formula & symmetry & case & theory & result & experimental value \\
\hline
L12 CrNi$_3$ & - & - & AM05 & net magnetic moment μ 0.53 Bohr magnetons per atom & - \\
Cd$_3$In$_2$GaP$_3$Se$_3$ & Cm & +1.6% biaxial strain in the (010) plane & PBEsol & cell volume per atom 26.1 Å3/atom & - \\
ReAlGe & P4/nmm & on the lattice of ReAlSi & HSE06 & calculated band-gap energy 0.77 eV & - \\
Cs2AgTaSe4 & Fddd & +1% uniaxial strain along [010] & HSE06 & calculated minimum direct band gap 3.091 eV & - \\
orthorhombic PtSi & Pnma & +4.5% shear strain between [010] and [100] & PET-MAD-S 1.6 (machine-learned potential) & total energy per atom referenced to zero strain 3.046 meV atom⁻¹; shear stress 1.442 GPa & - \\
CdSnGeZnO$_4$ & Pm & - & LDA & formation energy from the elements -1.31 eV atom⁻¹ & - \\
Al2PSb & R3m & - & HSE06 & calculated band-gap energy 1.04 eV & - \\
CsRbK$_2$Cl$_4$ & P2/m & - & TPSS & electron band mass 0.45 m₀ & - \\
W & - & +0.5% uniaxial strain along [111] & TM & N(E) within ~0.2 eV of E$_F$ 0.425 states/eV per atom; ⟨v$_F$⟩ 8.087 10⁵ m/s; ħω_p (directional average) 7.337 eV; ab-plane unscreened plasma frequency 7.353 eV; Drude plasma energy ħω_p along the c axis 7.305 eV; product of resistivity and electron mean free path, averaged over directions 8.943 10⁻¹⁶ Ω m² & W (Im-3m): product of resistivity and mean free path 10.1 10⁻¹⁶ Ω m² (film, by Fuchs' model, Fuchs-Sondheimer fit of resistivity against thickness); unstrained W (Im-3m): plasma energy 6.41 eV (Drude fit by eye to infrared optical constants), plasma energy 6.2 eV (295 K, Drude fit), plasma energy 6.4 eV \\
YCuSi & P$\bar{6}$2m & - & r2SCAN & cell volume per atom 18.0 Å3/atom & YCuSi (P63/mmc): volume 18.49 Å³/atom (diffraction) \\
ZnCrO3 & R-3 & - & r2SCAN & net magnetic moment μ 0.40 Bohr magnetons per atom & - \\
HfCoP & P$\bar{6}$2m & - & r2SCAN & N(E) within ~0.2 eV of E$_F$ 0.564 states/eV per atom & - \\